BaSrRu2Te2O12 (space group C2) | PBEsol | longitudinal speed of sound in a polycrystal 5.226 km/s | transverse speed of sound in a polycrystal 2.699 km/s | elastic Debye temperature 367.2 K
cubic ZrCoBi (space group F4̄3m, #216) | PBEsol | longitudinal speed of sound in a polycrystal 4.691 km/s | transverse speed of sound in a polycrystal 2.601 km/s | elastic Debye temperature 321.6 K; vs measured: longitudinal speed of sound 4.613 km/s (polycrystal, 295 K, ultrasonic speeds of sound), transverse speed of sound 2.558 km/s (polycrystal, 295 K, ultrasonic speeds of sound), Debye temperature 314 K (polycrystal, 295 K, from elastic constants, ultrasonic speeds of sound)